At the PET-OMat-S (machine-learned potential) level, tetragonal Ni$_2$MnSb (space group No. 123) shows an elastic tensor component C$_{44}$ of 64.50 GPa, a highest phonon frequency at q = 0 for the cell used in the calculation of 246.3 cm^-1, a polycrystalline Poisson's ratio ν (Hill average) of 0.278, a polycrystalline longitudinal elastic wave velocity v$_l$ of 4.106 km/s, a v$_t$ (polycrystal) of 2.277 km/s and an elastic-constant Debye temperature T$_D$ of 316.1 K. According to PET-OMAD-S (machine-learned potential), rhombohedral ZrSrSb$_2$ (space group No. 166) has an elastic tensor component C$_{44}$ of 46.83 GPa, a polycrystalline Poisson's ratio ν (Hill average) of 0.280, a polycrystalline longitudinal elastic wave velocity v$_l$ of 3.970 km/s, a v$_t$ (polycrystal) of 2.193 km/s and an elastic-constant Debye temperature T$_D$ of 236.3 K. According to PET-OMat-S (machine-learned potential), MgPd4Zn4 (space group I4/mmm) has an elastic tensor component C$_{44}$ of 61.70 GPa, a polycrystalline Poisson's ratio ν (Hill average) of 0.340, a polycrystalline longitudinal elastic wave velocity v$_l$ of 4.409 km/s, a v$_t$ (polycrystal) of 2.174 km/s and an elastic-constant Debye temperature T$_D$ of 294.7 K. According to HSE06, trigonal TlSrO$_6$I (space group No. 149) has an elastic tensor component C$_{44}$ of 33.88 GPa, a polycrystalline Poisson's ratio ν (Hill average) of 0.311, a polycrystalline longitudinal elastic wave velocity v$_l$ of 4.639 km/s, a v$_t$ (polycrystal) of 2.431 km/s and an elastic-constant Debye temperature T$_D$ of 326.2 K. According to MACE-MPA-0 (machine-learned potential), tetragonal InLuCs$_2$I$_6$ (space group No. 123) has an elastic tensor component C$_{44}$ of 3.56 GPa, a polycrystalline Poisson's ratio ν (Hill average) of 0.216, a polycrystalline longitudinal elastic wave velocity v$_l$ of 2.052 km/s, a v$_t$ (polycrystal) of 1.236 km/s and an elastic-constant Debye temperature T$_D$ of 110.8 K. At the PET-OMat-S (machine-learned potential) level, hexagonal Co$_3$Nb$_3$GeSi$_2$ (space group No. 174) shows an elastic tensor component C$_{44}$ of 124.9 GPa, a polycrystalline Poisson's ratio ν (Hill average) of 0.297, a polycrystalline longitudinal elastic wave velocity v$_l$ of 6.356 km/s, a v$_t$ (polycrystal) of 3.415 km/s and an elastic-constant Debye temperature T$_D$ of 472.8 K. According to PET-OMat-S (machine-learned potential), trigonal Ru$_2$PtCoSi$_5$ (space group No. 156) has an elastic tensor component C$_{44}$ of 65.53 GPa, a polycrystalline Poisson's ratio ν (Hill average) of 0.421, a polycrystalline longitudinal elastic wave velocity v$_l$ of 5.266 km/s, a v$_t$ (polycrystal) of 1.940 km/s and an elastic-constant Debye temperature T$_D$ of 266.9 K. According to PET-OMAD-S (machine-learned potential), rhombohedral Al$_2$Sc$_3$Y$_3$N$_8$ (space group No. 160) has an elastic tensor component C$_{44}$ of 120.3 GPa, a polycrystalline Poisson's ratio ν (Hill average) of 0.239, a polycrystalline longitudinal elastic wave velocity v$_l$ of 8.316 km/s, a v$_t$ (polycrystal) of 4.869 km/s and an elastic-constant Debye temperature T$_D$ of 710.4 K. According to MACE-MPA-0 (machine-learned potential), hexagonal Zr$_4$HgC$_2$Bi (space group No. 187) has an elastic tensor component C$_{44}$ of 55.77 GPa, a polycrystalline Poisson's ratio ν (Hill average) of 0.296, a polycrystalline longitudinal elastic wave velocity v$_l$ of 4.739 km/s, a v$_t$ (polycrystal) of 2.553 km/s and an elastic-constant Debye temperature T$_D$ of 321.4 K. According to r2SCAN, CaLaAuCu (space group F-43m) has an elastic tensor component C$_{44}$ of 23.81 GPa, a polycrystalline Poisson's ratio ν (Hill average) of 0.333, a polycrystalline longitudinal elastic wave velocity v$_l$ of 3.513 km/s, a v$_t$ (polycrystal) of 1.760 km/s and an elastic-constant Debye temperature T$_D$ of 203.0 K. At the PET-MAD-S 1.6 (machine-learned potential) level, SrPbIn2Al2Te8 (space group P422) shows an elastic tensor component C$_{44}$ of 13.36 GPa, a polycrystalline Poisson's ratio ν (Hill average) of 0.272, a polycrystalline longitudinal elastic wave velocity v$_l$ of 2.848 km/s, a v$_t$ (polycrystal) of 1.593 km/s and an elastic-constant Debye temperature T$_D$ of 161.3 K. According to SevenNet-0 (machine-learned potential), rhombohedral NiTi$_2$ScO$_6$ (space group No. 146) has an elastic tensor component C$_{44}$ of 58.84 GPa, a polycrystalline Poisson's ratio ν (Hill average) of 0.342, a polycrystalline longitudinal elastic wave velocity v$_l$ of 7.237 km/s, a v$_t$ (polycrystal) of 3.547 km/s and an elastic-constant Debye temperature T$_D$ of 536.5 K. According to MACE-MPA-0 (machine-learned potential), tetragonal Zn$_8$Pd (space group No. 139) has an elastic tensor component C$_{44}$ of 26.05 GPa, a polycrystalline Poisson's ratio ν (Hill average) of 0.369, a polycrystalline longitudinal elastic wave velocity v$_l$ of 3.742 km/s, a v$_t$ (polycrystal) of 1.704 km/s and an elastic-constant Debye temperature T$_D$ of 234.0 K. According to PET-OMat-S (machine-learned potential), tetragonal Ti$_2$EuLaO$_6$ (space group No. 123) has an elastic tensor component C$_{44}$ of 71.48 GPa, a polycrystalline Poisson's ratio ν (Hill average) of 0.291, a polycrystalline longitudinal elastic wave velocity v$_l$ of 6.653 km/s, a v$_t$ (polycrystal) of 3.611 km/s and an elastic-constant Debye temperature T$_D$ of 519.3 K. At the PET-OMat-S (machine-learned potential) level, rhombohedral InScB$_2$O$_6$ (space group No. 148) shows an elastic tensor component C$_{44}$ of 65.60 GPa, a polycrystalline Poisson's ratio ν (Hill average) of 0.293, a polycrystalline longitudinal elastic wave velocity v$_l$ of 7.552 km/s, a v$_t$ (polycrystal) of 4.083 km/s and an elastic-constant Debye temperature T$_D$ of 617.9 K. According to PBEsol, Mn2FeSi (space group I4/mmm) (remark: doubtful) has an elastic tensor component C$_{44}$ of 162.9 GPa, a polycrystalline Poisson's ratio ν (Hill average) of 0.269, a polycrystalline longitudinal elastic wave velocity v$_l$ of 7.306 km/s, a v$_t$ (polycrystal) of 4.107 km/s and an elastic-constant Debye temperature T$_D$ of 618.4 K. At the EAM (force field) level, tetragonal Ni$_4$Pt$_4$Mo (space group No. 139) shows an elastic tensor component C$_{44}$ of 77.80 GPa, a polycrystalline Poisson's ratio ν (Hill average) of 0.391, a polycrystalline longitudinal elastic wave velocity v$_l$ of 4.124 km/s, a v$_t$ (polycrystal) of 1.744 km/s and an elastic-constant Debye temperature T$_D$ of 249.4 K. At the HSE06 level, BiGaWO6 (space group P312) shows an elastic tensor component C$_{44}$ of 67.97 GPa, a polycrystalline Poisson's ratio ν (Hill average) of 0.312, a polycrystalline longitudinal elastic wave velocity v$_l$ of 5.441 km/s, a v$_t$ (polycrystal) of 2.844 km/s and an elastic-constant Debye temperature T$_D$ of 405.8 K. At the SevenNet-0 (machine-learned potential) level, rhombohedral Co$_3$Sc$_4$ (space group No. 166) (on the lattice of Sc4Ir3) shows an elastic tensor component C$_{44}$ of 34.24 GPa, a polycrystalline Poisson's ratio ν (Hill average) of 0.313, a polycrystalline longitudinal elastic wave velocity v$_l$ of 4.381 km/s, a v$_t$ (polycrystal) of 2.288 km/s and an elastic-constant Debye temperature T$_D$ of 284.4 K. According to MACE-MPA-0 (machine-learned potential), tetragonal SnAg$_3$Pd$_{12}$ (space group No. 123) has an elastic tensor component C$_{44}$ of 66.15 GPa, a polycrystalline Poisson's ratio ν (Hill average) of 0.354, a polycrystalline longitudinal elastic wave velocity v$_l$ of 4.087 km/s, a v$_t$ (polycrystal) of 1.944 km/s and an elastic-constant Debye temperature T$_D$ of 257.3 K. According to MACE-MPA-0 (machine-learned potential), Ce2CuO4 (space group I4/mmm) has an elastic tensor component C$_{44}$ of 33.72 GPa, a polycrystalline Poisson's ratio ν (Hill average) of 0.326, a polycrystalline longitudinal elastic wave velocity v$_l$ of 5.457 km/s, a v$_t$ (polycrystal) of 2.776 km/s and an elastic-constant Debye temperature T$_D$ of 389.7 K. According to SevenNet-l3i5 (machine-learned potential), hexagonal InSb (space group No. 194) (on the lattice of InAs) has an elastic tensor component C$_{44}$ of 33.84 GPa and a polycrystalline Poisson's ratio ν (Hill average) of 0.465. In the lab, unstrained InSb (F-43m) shows a Poisson's ratio of 0.298 (isotropic average of measured elastic constants). According to PBEsol, Pb3Si3N8 (space group P-6) has an elastic tensor component C$_{44}$ of 38.74 GPa, a polycrystalline Poisson's ratio ν (Hill average) of 0.282, a polycrystalline longitudinal elastic wave velocity v$_l$ of 4.877 km/s, a v$_t$ (polycrystal) of 2.689 km/s and an elastic-constant Debye temperature T$_D$ of 372.7 K. According to PBEsol, Hg3MgTe4 (space group R3m) has an elastic tensor component C$_{44}$ of 11.14 GPa, a polycrystalline Poisson's ratio ν (Hill average) of 0.353, a polycrystalline longitudinal elastic wave velocity v$_l$ of 2.895 km/s, a v$_t$ (polycrystal) of 1.379 km/s and an elastic-constant Debye temperature T$_D$ of 142.1 K. According to PET-MAD-S 1.6 (machine-learned potential), tetragonal InZn$_2$Nb (space group No. 123) (on the lattice of NbZn2Al) has an elastic tensor component C$_{44}$ of 112.9 GPa, a polycrystalline Poisson's ratio ν (Hill average) of 0.286, a polycrystalline longitudinal elastic wave velocity v$_l$ of 5.580 km/s, a v$_t$ (polycrystal) of 3.054 km/s and an elastic-constant Debye temperature T$_D$ of 411.5 K. According to SevenNet-0 (machine-learned potential), tetragonal CuNiCo$_5$ (space group No. 107) has an elastic tensor component C$_{44}$ of 69.13 GPa, a polycrystalline Poisson's ratio ν (Hill average) of 0.374, a polycrystalline longitudinal elastic wave velocity v$_l$ of 5.495 km/s, a v$_t$ (polycrystal) of 2.462 km/s and an elastic-constant Debye temperature T$_D$ of 370.6 K. At the PET-OMat-S (machine-learned potential) level, CdGaBiSe (space group R3m) shows an elastic tensor component C$_{44}$ of 14.89 GPa, a polycrystalline Poisson's ratio ν (Hill average) of 0.299, a polycrystalline longitudinal elastic wave velocity v$_l$ of 3.148 km/s, a v$_t$ (polycrystal) of 1.685 km/s and an elastic-constant Debye temperature T$_D$ of 176.5 K. At the r2SCAN level, In2Ga2PSb3 (space group P-4m2) shows an elastic tensor component C$_{44}$ of 38.05 GPa, a polycrystalline Poisson's ratio ν (Hill average) of 0.261, a theoretical Vickers hardness (H$_v$, empirical model) of 4.548 GPa, a polycrystalline longitudinal elastic wave velocity v$_l$ of 4.164 km/s, a v$_t$ (polycrystal) of 2.367 km/s and an elastic-constant Debye temperature T$_D$ of 253.4 K. At the MACE-MPA-0 (machine-learned potential) level, rhombohedral In$_2$Ir$_3$Sc$_2$ (space group No. 160) shows an elastic tensor component C$_{44}$ of 52.10 GPa, a polycrystalline Poisson's ratio ν (Hill average) of 0.318, a polycrystalline longitudinal elastic wave velocity v$_l$ of 4.163 km/s, a v$_t$ (polycrystal) of 2.149 km/s and an elastic-constant Debye temperature T$_D$ of 269.5 K. According to GFN1-xTB (tight binding), tetragonal Ga$_3$PAs$_2$ (space group No. 119) has an elastic tensor component C$_{44}$ of 39.54 GPa, a polycrystalline Poisson's ratio ν (Hill average) of 0.276, a theoretical Vickers hardness (H$_v$, empirical model) of 4.813 GPa, a polycrystalline longitudinal elastic wave velocity v$_l$ of 4.731 km/s, a v$_t$ (polycrystal) of 2.633 km/s and an elastic-constant Debye temperature T$_D$ of 304.9 K. According to rigid-ion Morse (force field), lithium niobate-type TiMgO$_3$ has an elastic tensor component C$_{44}$ of 97.96 GPa, a polycrystalline Poisson's ratio ν (Hill average) of 0.274, a polycrystalline longitudinal elastic wave velocity v$_l$ of 9.266 km/s, a v$_t$ (polycrystal) of 5.170 km/s and an elastic-constant Debye temperature T$_D$ of 788.1 K. Experiment gives TiMgO3 (R-3) a Debye temperature of 687 K (from elastic constants, from the density and sound velocities measured by Liebermann). Experiment gives TiMgO3 (ilmenite structure, R-3) a longitudinal speed of sound of 8.38 km/s (polycrystal) and a transverse speed of sound of 4.49 km/s (polycrystal). According to PBEsol, Cu2Al (space group I4/mmm) (on the lattice of Ni2Al) has an elastic tensor component C$_{44}$ of 154.2 GPa.